SnGeS₂ (P2₁/m, monoclinic) by r²SCAN+rVV10 → a-axis lattice thermal conductivity at room temperature (r2SCAN, phonon BTE) 1.18 W/mK, κL along b at room temperature (r2SCAN, phonon BTE) 4.64 W/mK, c-axis phonon thermal conductivity κph at room temperature (Boltzmann transport equation, r²SCAN meta-GGA) 1.33 W/mK, phonon mean free path at 50% cumulative lattice thermal conductivity at room temperature (BTE, r2SCAN) 13.6 nm, κL (avg., isotopically pure, 300 K, r2SCAN-BTE) 2.43 W/mK, four-phonon (4ph) share of scattering among the phonons responsible for heat transport at room temperature from the Peierls–Boltzmann equation in r2SCAN 8.5 %
anti-La2O3-type Mg₃Sb₂ by r²SCAN+rVV10 → a-axis lattice thermal conductivity at room temperature (r2SCAN, phonon BTE) 1.54 W/mK, κL along b at room temperature (r2SCAN, phonon BTE) 1.54 W/mK, c-axis phonon thermal conductivity κph at room temperature (Boltzmann transport equation, r²SCAN meta-GGA) 1.57 W/mK, phonon mean free path at 50% cumulative lattice thermal conductivity at room temperature (BTE, r2SCAN) 7.5 nm, κL (avg., isotopically pure, 300 K, r2SCAN-BTE) 1.57 W/mK, four-phonon (4ph) share of scattering among the phonons responsible for heat transport at room temperature from the Peierls–Boltzmann equation in r2SCAN 13.9 % [measured: thermal conductivity 1.55 W/(m K) (single crystal, in the basal plane, steady state below 300 K), thermal conductivity 1.4 W/(m K) (300 K, lattice part, undoped p-type, approximate)]
ZnTeO₄ (P2/c, monoclinic) by r²SCAN → a-axis lattice thermal conductivity at room temperature (r2SCAN, phonon BTE) 6.33 W/mK, κL along b at room temperature (r2SCAN, phonon BTE) 5.39 W/mK, c-axis phonon thermal conductivity κph at room temperature (Boltzmann transport equation, r²SCAN meta-GGA) 6.96 W/mK, phonon mean free path at 50% cumulative lattice thermal conductivity at room temperature (BTE, r2SCAN) 29.2 nm, κL (avg., isotopically pure, 300 K, r2SCAN-BTE) 6.36 W/mK, four-phonon (4ph) share of scattering among the phonons responsible for heat transport at room temperature from the Peierls–Boltzmann equation in r2SCAN 9.3 %
dimagnesium silicate (Mg₂SiO₄) (Fd3̄m, cubic) by r²SCAN → a-axis lattice thermal conductivity at room temperature (r2SCAN, phonon BTE) 33.37 W/mK, κL along b at room temperature (r2SCAN, phonon BTE) 33.37 W/mK, c-axis phonon thermal conductivity κph at room temperature (Boltzmann transport equation, r²SCAN meta-GGA) 33.37 W/mK, phonon mean free path at 50% cumulative lattice thermal conductivity at room temperature (BTE, r2SCAN) 60.7 nm, κL (avg., isotopically pure, 300 K, r2SCAN-BTE) 34.49 W/mK, four-phonon (4ph) share of scattering among the phonons responsible for heat transport at room temperature from the Peierls–Boltzmann equation in r2SCAN 3.0 % [measured: Mg2SiO4 (forsterite, Pnma): thermal conductivity 3.3 W/(m K) (ceramic), thermal conductivity 5.13 W/(m K) (295 K)]
PdSiSe₃ (C2/m, monoclinic) by r²SCAN+rVV10 → a-axis lattice thermal conductivity at room temperature (r2SCAN, phonon BTE) 1.05 W/mK, κL along b at room temperature (r2SCAN, phonon BTE) 24.37 W/mK, c-axis phonon thermal conductivity κph at room temperature (Boltzmann transport equation, r²SCAN meta-GGA) 1.25 W/mK, phonon mean free path at 50% cumulative lattice thermal conductivity at room temperature (BTE, r2SCAN) 42.7 nm, κL (avg., isotopically pure, 300 K, r2SCAN-BTE) 9.44 W/mK, four-phonon (4ph) share of scattering among the phonons responsible for heat transport at room temperature from the Peierls–Boltzmann equation in r2SCAN 12.7 %
AgGd₂CsS₄ (Cmcm, orthorhombic) by r²SCAN+rVV10 (remark: without scattering by spins) → a-axis lattice thermal conductivity at room temperature (r2SCAN, phonon BTE) 3.13 W/mK, κL along b at room temperature (r2SCAN, phonon BTE) 1.92 W/mK, c-axis phonon thermal conductivity κph at room temperature (Boltzmann transport equation, r²SCAN meta-GGA) 1.98 W/mK, κL (avg., isotopically pure, 300 K, r2SCAN-BTE) 2.35 W/mK, lattice contribution to the thermal conductivity at room temperature, maximized over direction (Boltzmann equation, r2SCAN functional) 3.13 W/mK
Ag2InAlTe4 (I-4) by r²SCAN+rVV10 → a-axis lattice thermal conductivity at room temperature (r2SCAN, phonon BTE) 1.48 W/mK, κL along b at room temperature (r2SCAN, phonon BTE) 1.48 W/mK, c-axis phonon thermal conductivity κph at room temperature (Boltzmann transport equation, r²SCAN meta-GGA) 1.38 W/mK, phonon mean free path at 50% cumulative lattice thermal conductivity at room temperature (BTE, r2SCAN) 79.9 nm, κL (avg., isotopically pure, 300 K, r2SCAN-BTE) 1.45 W/mK, four-phonon (4ph) share of scattering among the phonons responsible for heat transport at room temperature from the Peierls–Boltzmann equation in r2SCAN 29.0 %
Rh₂Al₄O₉ (P6₃/mcm, hexagonal) by r²SCAN → a-axis lattice thermal conductivity at room temperature (r2SCAN, phonon BTE) 35.04 W/mK, κL along b at room temperature (r2SCAN, phonon BTE) 35.04 W/mK, c-axis phonon thermal conductivity κph at room temperature (Boltzmann transport equation, r²SCAN meta-GGA) 23.90 W/mK, phonon mean free path at 50% cumulative lattice thermal conductivity at room temperature (BTE, r2SCAN) 89.5 nm, κL (avg., isotopically pure, 300 K, r2SCAN-BTE) 31.70 W/mK, four-phonon (4ph) share of scattering among the phonons responsible for heat transport at room temperature from the Peierls–Boltzmann equation in r2SCAN 1.9 %